In3BP2As2 (Pmm2); DFT-LDA; formation energy -0.02 eV per atom
Mo3ReS8 (P-6m2), at 3 GPa; r2SCAN+D3(BJ)-ATM; density of states within about 0.4 eV of the Fermi level 0.247 states/eV per atom
FeVO$_{3}$ (R3c), ε$_{biax}$ = +3% in the (0001) plane, all other strains zero; r²SCAN (remark: doubtful); energy relative to the unstrained cell 25.79 meV/atom
Pb$_{2}$HfSnO$_{6}$ (R3m); SevenNet-l3i5 (machine-learned potential); shear modulus (Hill average) 63.89 GPa; Young's modulus (Hill average) 162.6 GPa; elastic constant C11 222.0 GPa; elastic constant C12 83.90 GPa; elastic constant C13 69.10 GPa; elastic constant C33 188.0 GPa
InAlO$_{3}$ (Pm$\bar{3}$m), in the YAlO$_{3}$ lattice; SevenNet-l3i5 (machine-learned potential); longitudinal speed of sound in a polycrystal 7.050 km/s; transverse speed of sound in a polycrystal 3.732 km/s; elastic Debye temperature 571.0 K
TaP (I41md), -1.6% uniaxial strain along [100]; rSCAN; energy relative to the unstrained cell 3.577 meV/atom; uniaxial stress, positive in tension -4.629 GPa
K$_{3}$TiF$_{7}$ (P4/mbm); GGA-PBEsol (remark: without LO-TO splitting); highest zone-center phonon 640 cm⁻¹
GeSb2S4 (R3m), +1% uniaxial strain along [0001], other dimensions held; r2SCAN+rVV10; calculated band gap 0.27 eV
NbTiMo$_{2}$ (Fm$\bar{3}$m), in the NbWMo$_{2}$ lattice; GGA-PBEsol; density of states within about 0.2 eV of the Fermi level 1.099 states/eV per atom; mean Fermi velocity 5.077 10⁵ m/s; Drude plasma energy (mean over directions) 7.792 eV; resistivity times mean free path, ρλ (mean over directions) 5.187 10⁻¹⁶ Ω m²
ScFeCl$_{6}$, atomically thin sheet; PW91; magnetic moment 0.62 μB per atom
lanthanum disilicate (Fd$\bar{3}$m), uniaxially strained by -2.4% along [001]; MACE-MPA-0+D3(BJ) (machine-learned potential); lowest optical phonon at the zone centre (negative if imaginary) 49.35 cm⁻¹
NbMo3S8 (Imm2), +1.6% biaxial strain in the (010) plane; PBE+D3(BJ); volume 18.0 Å³ per atom
Cu$_{3}$In$_{2}$AlO$_{6}$ (C2/m), +2% equibiaxial strain in (001); r²SCAN; calculated band gap 0.86 eV
Bi$_{4}$Te$_{3}$Se$_{3}$, atomically thin sheet, both in-plane lattice constants changed by +1.5%; RPBE; calculated smallest direct gap 1.137 eV
Ba$_{2}$ZrTiO$_{6}$ (P4/mmm), uniaxially strained by -0.8% along [110]; r²SCAN; energy relative to the unstrained cell 0.830 meV/atom; uniaxial stress, positive in tension -2.149 GPa
NiCoAl2 (R3m); EAM (force field) (remark: doubtful: it relaxed to a cell whose proportions differ from the given one's by over 8%); bulk modulus 78 GPa
Ga$_{4}$TeSe$_{2}$S (P3m1); PBE+D2; calculated band gap 0.59 eV
Rb$_{3}$TaO$_{8}$ (I$\bar{4}$2m), +2.4% strain along [100], no Poisson relaxation; PET-MAD-S 1.6 (machine-learned potential); energy relative to the unstrained cell 2.360 meV/atom; uniaxial stress, positive in tension 1.823 GPa
Co$_{3}$RuSi$_{4}$ (R3); MACE-MPA-0 (machine-learned potential); volume 11.4 Å³ per atom
Pb2BeSn2Te5 (P4mm); PET-MAD-S 1.6 (machine-learned potential); formation energy -0.04 eV per atom
α-germanium monotelluride (R3m), -1.6% equibiaxial strain in (11$\bar{2}$0); r²SCAN; energy relative to the unstrained cell 4.069 meV/atom; mean in-plane stress, positive in tension -1.364 GPa
MoReTe4 (Cm), +0.75% shear strain between [010] and [100]; PBE+D3(BJ); mean distance to the nearest neighbour 2.684 Å; shortest distance from Re to its first shell of neighbours 2.650 Å; longest distance from Re to its first shell of neighbours 3.392 Å
Hf$_{2}$TiN$_{3}$ (Immm), -1.6% equibiaxial strain in (001); PET-OMat-S (machine-learned potential); volume 10.9 Å³ per atom
PbCdSe$_{2}$ (P3m1); DFT-LDA (remark: doubtful); electron effective mass 0.12 electron masses
Sc4InN5 (C2/m), +2% biaxial strain in the (001) plane; r²SCAN; lattice constant a 10.84 Å; lattice constant b 3.283 Å; lattice constant c 7.853 Å; density 5.026 g/cm³; mean distance to the nearest neighbour 2.235 Å; shortest distance from In to its first shell of neighbours 2.295 Å
CdI2-type iron(II) chloride, -3% equibiaxial strain in (0001); DFT-LDA; magnetic moment 1.33 μB per atom; vs lab value: unstrained FeCl2 (R-3m): saturation moment per atom 1.467 μB (single crystal, in a saturating field, 4.2 K, saturation magnetisation above the metamagnetic transition)
kesterite-type copper zinc tin sulfide, uniaxially strained by +1.5% along [100]; revPBE+D3(BJ); energy relative to the unstrained cell 0.585 meV/atom; uniaxial stress, positive in tension 0.625 GPa
ZrTi$_{2}$Si$_{2}$Ge (Cmmm), pressure: 5 GPa; PET-OMat-S (machine-learned potential); volume 15.7 Å³ per atom
CsO$_{3}$Cl (Pmn2$_{1}$), +3% equibiaxial strain in (100); GGA-PBE; volume 22.1 Å³ per atom; vs lab value: unstrained CsO3Cl (R3m): volume 19.67 Å³/atom (298 K, diffraction)
TiFe$_{3}$O$_{6}$ (R3); PW91; density of states within about 0.2 eV of the Fermi level 0.519 states/eV per atom; spin polarisation near the Fermi level -90.55 %; largest spin moment on one atom 3.661 μB
Tl$_{5}$Ga$_{3}$ (C2/m); GGA-PBE; density of states at the Fermi level 0.510 states/eV per atom
BAlN$_{2}$ (P$\bar{4}$m2); DFT-LDA; shear modulus (Hill average) 192.5 GPa; Young's modulus (Hill average) 469.8 GPa; elastic constant C11 602.5 GPa; elastic constant C12 36.67 GPa; elastic constant C13 177.4 GPa